DFT results

crystal & symmetry & system & functional & remark & result & measured \\
\hline
NaCl-type GaTe & - & +2.25% biaxial strain in the (001) plane, other dimensions held & optPBE-vdW & without LO-TO splitting & top optical phonon 76 cm⁻¹ & unstrained GaTe (monoclinic layered, C2/m): highest zone-centre phonon = 283 cm⁻¹ (single crystal, 300 K, micro-Raman) \\
GaFeN₈ & P-1 & - & r²SCAN & - & density of states within about 0.4 eV of the Fermi level 0.209 states/eV per atom; highest zone-centre vibration of the computed cell 1209 cm⁻¹ & - \\
Y2AlSi3 & Imm2 & - & r²SCAN & - & resistivity at 300 K 29.2 μΩ cm & - \\
Sr3PbS4 & Pmmm & on the lattice of Sr3PbSe4 & rev-vdW-DF2 & - & theoretical band gap 2.21 eV & - \\
CdHg₄Zn₃S₈ & R3m & - & PBEsol & without LO-TO splitting & top optical phonon 330 cm⁻¹ & - \\
Hf₂ZrNbN₄ & P-6m2 & - & r²SCAN & - & volume 11.5 Å³ per atom & - \\
Li₄Sr₃Sn₂N₆ & C2/m & - & HSE06 & - & mean distance from Sn to its 4 nearest neighbours 2.093 Å & - \\
GaB₂NP₂ & P3m1 & - & HSEsol & - & theoretical smallest direct gap 1.883 eV & - \\